Q: What does DFT-r2SCAN give for rhombohedral Cu5NiSn2 (R3m, #160)?
A: The volume per atom is 13.7 Å^3/atom.

Task: estimate the DFT-r2SCAN result for trigonal Na2SrSe2 (P-3m1, #164).
Answer: lowest zone-center optical phonon frequency (negative if imaginary) 91.67 cm-1

Task: estimate the DFT-r2SCAN result for cubic ScAgIn2 (Pm-3m, #221).
Answer: theoretical density 7.467 g cm⁻³, mean nearest-neighbor separation 2.963 Å and unit cell dimension a 6.981 Å

Task: estimate the DFT-PBEsol result for wurtzite CdTe (P63mc) (+1.6% biaxial strain in the (10-10) plane).
Answer: theoretical lowest direct band-gap energy E_dir 0.567 eV
Experiment gives CdTe (wurtzite, P63mc) a band gap of 1.53 eV (nanostructure, micro-photoluminescence).

Q: What does DFT-PBEsol give for orthorhombic Co6CuAg (Pmm2, #25) (at a pressure of 10 GPa)?
A: The volume per atom is 10.9 Å^3/atom.

Task: estimate the WC result for cubic NbIrSi (F-43m, #216).
Answer: effective mass of electrons 0.20 mₑ

Q: What does DFT-PBEsol give for tetragonal Pd5CuP (P4/mmm, #123)?
A: The E_f is -0.33 eV/atom.

Q: What does DFT (LDA) give for monoclinic Ga4NbSe8 (C2/m, #12) (remark: doubtful: it includes the strain energy of another functional's geometry)?
A: The E_f is -0.49 eV/atom.

Q: What does DFT-r2SCAN give for Pt3Ni5 (P4/mmm)?
A: The magnetic moment per atom is 0.61 μ_B/atom.

Task: estimate the PET-MAD-S 1.6 (machine-learned potential) result for monoclinic Ca3Tl4Al2 (C2/m, #12) (remark: without LO-TO splitting).
Answer: highest-frequency Γ mode without LO–TO splitting 231 cm-1

Task: estimate the optB86b-vdW result for triclinic C18H10F2N2Te4 (P-1, #2) (remark: doubtful: it includes the strain energy of another functional's geometry).
Answer: E_f 0.00 eV/atom

Task: estimate the PBEsol+DMFT result for monoclinic Co3PtNi2 (P2/m, #10) (uniaxial strain ε = +0.75% along [010]).
Answer: largest local d moment surviving at long times in the paramagnet 1.133 μB, maximum instantaneous local moment of a d shell 1.722 μB and mass enhancement m*/m 2.540